Simulation summary

According to DFT-PBE, CrNbSe4 (P-6m2) (remark: doubtful) has an average DOS within approximately ±0.2 eV of the Fermi level of 0.526 states/eV per atom. According to DFT-PBEsol, a free-standing 2D crystal of SiS2 (at the lattice parameters of GeS2) has an electron affinity (EA) of 4.25 eV. At the DFT (LDA) level, BN (Fmm2) shows a calculated E_g (direct) of 4.428 eV. As measured, BN (hexagonal (layered), P63/mmc) has a smallest direct gap of 6.42 eV (film, 300 K, photocurrent excitation spectroscopy). According to DFT-PBEsol, NiAs-type MgTe (P63/mmc) has a m_e* of 0.28 m0. According to PET-OMat-S+D3(BJ) (machine-learned potential), Mg6ZnS7 (R-3m) ([0001] axis strained uniaxially by -2%) has a V/N of 16.8 A^3/atom. According to PBE0@PBE, a free-standing 2D crystal of GaN has a calculated E_g (direct) of 4.474 eV. At the DFT-PBE level, AgCu2Sn (Pm) (under uniaxial strain of +3.6% in the [001] direction, other dimensions fixed) shows an average DOS within approximately ±0.2 eV of the Fermi level of 0.259 states/eV per atom and a longitudinal stress in uniaxial tension (+) or compression (−) of 3.211 GPa. At the DFT-PBE level, Pb2ZrHfO6 (P4mm) shows a V/N of 14.8 A^3/atom. At the MACE-MPA-0 (machine-learned potential) level, NiAs-type PtSn (P63/mmc) ([1-100] axis strained uniaxially by +2%) shows a strain energy per atom of 1.961 meV per atom and a longitudinal stress in uniaxial tension (+) or compression (−) of 1.510 GPa. According to PET-OMAD-S (machine-learned potential), Hf5TiN6 (P4/mmm) ([100] axis strained uniaxially by +2%) has a strain energy per atom of 4.639 meV per atom and a longitudinal stress in uniaxial tension (+) or compression (−) of 6.663 GPa. According to DFT-PBEsol, ZrW2MoN4 (P3m1) ([11-20] axis strained uniaxially by +3%) has a V/N of 10.5 A^3/atom. According to DFT-PBEsol, Rb2VPAs (Immm) (under an applied pressure of 4.5 GPa) has a net magnetization of 0.40 μB per atom. According to WC, Hf2Ti5N7 (C2/m) (C2/m ordering, 43% unlike pairs) (remark: doubtful: it includes the strain energy of another functional's geometry) has a formation energy per atom of -1.92 eV per atom. At the RPBE level, Ti3SiO8 (Cmmm) (+3.6% shear, axes [010] and [100]) shows a strain energy per atom of 2.248 meV per atom and a shearing stress of 1.988 GPa. At the DFT-PBEsol level, ZrMoN2 (P-6m2) (-0.5% biaxial strain in the (0001) plane) shows a relative change in the (0001) interplanar spacing of 0.552 %. At the GFN1-xTB (tight binding) level, W2Se3S (Cm) shows a V/N of 18.3 A^3/atom. According to GW (G0W0 from PBEsol), LaAlO3 (Imma) has a calculated E_g (direct) of 5.242 eV. Experimentally, LaAlO3 (perovskite, R-3c) has a band gap of 5.6 eV. At the DFT-r2SCAN level, low quartz (SiO2) shows a formation energy per atom of -2.93 eV per atom. In the lab, it shows a formation enthalpy of -910.7 kJ/mol (alpha quartz, single crystal, 298.15 K). According to DFT-PBEsol, TaNbC2 (R-3m) has a formation energy per atom of -0.67 eV per atom. According to DFT-PBE, sinoite (Si2N2O) (biaxially strained by -1% in the (001) plane) has a calculated electronic band gap of 5.48 eV. At the DFT-r2SCAN level, Cd4Te3Se (P-43m) (at the lattice parameters of Hg4Te3Se) shows a m_e* of 0.09 m0. According to SevenNet-l3i5 (machine-learned potential), TiIrNi2Si4 (Pm) (remark: without LO-TO splitting) has a maximum zone-center phonon frequency (no LO-TO splitting) of 445 1/cm. At the DFT-r2SCAN level, MoSn2 (P6222) (biaxially strained by +1.6% in the (0001) plane) (remark: without LO-TO splitting) shows a maximum zone-center phonon frequency (no LO-TO splitting) of 209 1/cm. At the DFT-r2SCAN level, MgCdZnO3 (P21) (biaxially strained by +1.5% in the (001) plane) shows a V/N of 13.1 A^3/atom. According to SevenNet-0 (machine-learned potential), SiGe (Ama2) has a V/N of 21.8 A^3/atom. At the PET-MAD-S 1.6 (machine-learned potential) level, GaAlN2 (R3m) (+3% biaxial strain in the (11-20) plane) shows a strain energy per atom of 26.41 meV per atom and an average of the two in-plane principal stresses (tension taken as positive) of 12.48 GPa. At the SCAN level, WMo3N4 (P-3m1) (biaxially strained by +4.5% in the (0001) plane) shows an average DOS within approximately ±0.2 eV of the Fermi level of 0.418 states/eV per atom. At the DFT-PBEsol level, CoNiGeSi (P21/m) shows a crystal density of 7.354 g/cm³, a mean nearest-neighbor separation of 2.280 Å, a lattice constant a of 5.100 Å, a b-axis length of 3.322 Å, a unit cell dimension c of 5.819 Å and a ∠(a, c) of the conventional cell of 90.44 deg. According to DFT-PBE, Ti3Se2Te4 (P3m1) has an average DOS within approximately ±0.2 eV of the Fermi level of 0.420 states/eV per atom. At the SevenNet-0 (machine-learned potential) level, Ni3Cu5 (P2/m) (biaxially strained by +0.75% in the (010) plane) shows a V/N of 11.5 A^3/atom. According to DFT-PBEsol, LaSi (Cmcm) has an average DOS within approximately ±0.2 eV of the Fermi level of 0.844 states/eV per atom and an average Fermi velocity of 3.291 10⁵ m/s. At the WC level, NiO (R-3m) shows a V/N of 8.8 A^3/atom. Experimentally, NiO (Fm-3m) has a volume of 9.08 Å³/atom (diffraction).